compound  symmetry  case  method  remark  ΔHf [eV/atom]  lab value
eta-AuSn4  Ccce  -  PBE  -  -0.07  AuSn4 (η, Aea2): formation enthalpy = -38.7 kJ/mol (273 K)
B2 In1 N3  Cmc2_1  -  PBE  doubtful: it includes the strain energy of another functional's geometry  -0.45  -
eta-Zr4Ru2N  -  -  PET-OMat-S+D3(BJ) (machine-learned potential)  -  -0.91  -
Ag1 Ti2  I4/mmm  -  WC  doubtful: it includes the strain energy of another functional's geometry  -0.08  formation enthalpy = -6.901 kJ/mol (powder, direct synthesis calorimetry)
Pt2 S4 Se3 Sn2 Te1  -  atomically thin sheet  LAK  doubtful: it includes the strain energy of another functional's geometry  -0.34  -
Ge1 O6 Si1 Sn1  P1  -  PBE+D2  doubtful: it includes the strain energy of another functional's geometry  -1.89  -
Mg2SnO4  Pbam  -  PBEsol  -  -2.35  -
Ge3 N8 Si1 Zn4  P1  -  PET-MAD-S 1.6 (machine-learned potential)  -  -0.44  -